Q: What does optB88-vdW give for WNb3S7Se (P3m1) (+1% biaxial strain in the (0001) plane, other dimensions held) (remark: doubtful)?
A: The density of states within about 0.4 eV of the Fermi level is 0.541 states/eV per atom.

Task: estimate the GFN1-xTB (tight binding) result for ordered Ge0.125Si0.875 (No. 146) (biaxial ε∥ = +2.4%, (0001) plane).
Answer: energy relative to the unstrained cell 8.619 meV/atom and mean in-plane stress, positive in tension 2.636 GPa

Task: estimate the MACE-MPA-0 (machine-learned potential) result for Se (No. 221) (biaxial ε∥ = +1.2%, (001) plane).
Answer: energy relative to the unstrained cell 1.981 meV/atom and mean in-plane stress, positive in tension 1.157 GPa

Q: What does PBEsol give for InGaPSb (Pmm2)?
A: The lattice constant a is 4.185 Å, the lattice constant b is 4.251 Å, the lattice constant c is 6.035 Å, the density is 5.217 g/cm³ and the mean distance to the nearest neighbour is 2.518 Å.

Q: What does PBE+U give for Cs2GdAu7 (No. 63)?
A: The largest spin moment on one atom is 6.910 μB.

Task: estimate the SevenNet-0 (machine-learned potential) result for SnHf3O8 (No. 156) (biaxial ε∥ = +0.8%, (0001) plane).
Answer: energy relative to the unstrained cell 0.950 meV/atom and mean in-plane stress, positive in tension 0.630 GPa

Task: estimate the RPBE result for LaYNb2O8 (No. 82) (remark: doubtful).
Answer: hole mass (harmonic mean over directions) 2.233 m_e

Q: What does PBE give for zinc-blende BP (biaxial ε∥ = +0.75%, (001) plane)?
A: The volume is 11.9 Å³/atom.
As measured, unstrained BP (F-43m) has a volume of 11.68 Å³/atom (diffraction).

Q: What does PET-MAD-S 1.6+D3(BJ) (machine-learned potential) give for InS (No. 187) (biaxial ε∥ = +3%, (0001) plane) (remark: without LO-TO splitting)?
A: The highest zone-center phonon is 281 cm-1.
Experimentally, unstrained InS (Pnnm) has a highest zone-centre phonon of 317.6 cm⁻¹ (single crystal, 300 K, Raman scattering).

Task: estimate the r²SCAN+rVV10 result for ordered GeS0.75Te0.25 (No. 166).
Answer: calculated band gap 0.15 eV

Task: estimate the PBE+U result for Mn3Ni4ZnO12 (Im-3).
Answer: largest spin moment on one atom 3.890 μB

Task: estimate the PBEsol result for cubic NbN.
Answer: density of states within about 0.2 eV of the Fermi level 0.447 states/eV per atom and mean Fermi velocity 8.802 10⁵ m/s

Task: estimate the PET-MAD-S 1.6 (machine-learned potential) result for Ta5NbC6 (No. 164).
Answer: lowest optical phonon at the zone centre (negative if imaginary) 67.56 cm⁻¹

Task: estimate the r2SCAN result for CrO3 (No. 40) (biaxial ε∥ = -0.8%, (010) plane).
Answer: calculated band gap 2.25 eV
When unstrained CrO3 (Ama2) is measured, the optical gap is 2.0 eV (crystalline).

Q: What does PBE give for RbYCdN2 (No. 46)?
A: The electron effective mass is 0.28 m_e.

Q: What does PBEsol give for ordered Ge0.75Si0.25 (No. 12)?
A: The volume is 22.2 Å³/atom.

Q: What does WC give for W7Nb (No. 12)?
A: The density of states within about 0.2 eV of the Fermi level is 0.415 states/eV per atom.

Task: estimate the PBE result for Mg2WGeO6 (No. 146) (remark: doubtful).
Answer: hole mass (harmonic mean over directions) 1.641 m_e

Task: estimate the MACE-MPA-0 (machine-learned potential) result for SnCSi2O8 (No. 5).
Answer: formation energy -2.04 eV/atom

Task: estimate the r2SCAN result for a two-dimensional crystal of Ge2Bi3SbTe8 (biaxial strain ε∥ = -3%).
Answer: electron affinity 3.77 eV

Q: What does PW91 give for CdZnO2 (P3m1) (-2.25% biaxial strain in the (0001) plane, other dimensions held) (remark: doubtful: so small a gap may close between the k-points)?
A: The calculated band gap is 0.06 eV.

Q: What does r2SCAN give for K5CuS3 (No. 189)?
A: The volume is 31.7 Å³/atom.

Task: estimate the PBE+D3(BJ) result for WMoS4 (P-6m2) (+2% biaxial strain in the (0001) plane).
Answer: lattice constant a 3.213 Å, lattice constant c 12.02 Å, density 6.304 g/cm³, mean distance to the nearest neighbour 2.417 Å, shortest distance from W to its first shell of neighbours 2.420 Å and longest distance from W to its first shell of neighbours 2.420 Å

Task: estimate the r²SCAN+rVV10 result for Si4CSn3 (Pm).
Answer: volume 21.8 Å³/atom

Task: estimate the GFN1-xTB (tight binding) result for Ag3CuI4 (No. 166).
Answer: lowest optical phonon at the zone centre (negative if imaginary) 38.32 cm⁻¹

Task: estimate the r2SCAN result for SrNbO3 (No. 221) (at 10 GPa).
Answer: density of states within about 0.2 eV of the Fermi level 0.219 states/eV per atom

Q: What does PBEsol give for TiNbCu2 (No. 99)?
A: The volume is 14.3 Å³/atom.

Task: estimate the LDA result for ordered AlSe0.75S0.25 (No. 156).
Answer: volume 23.3 Å³/atom

Task: estimate the SevenNet-0 (machine-learned potential) result for FeBi2SnO6 (No. 146).
Answer: volume 14.0 Å³/atom

Q: What does PBEsol give for MgH2 (No. 136) (at 16 GPa)?
A: The lowest optical phonon at the zone centre (negative if imaginary) is -376.1 cm⁻¹.

Task: estimate the PBE result for zinc-blende CuBr.
Answer: calculated smallest direct gap 0.412 eV
As measured, it has a band gap of 3.0 eV (zincblende, direct, approximate).

Q: What does PBEsol give for DyFePd4 (P-6m2)?
A: The magnetic moment is 1.37 μB/atom.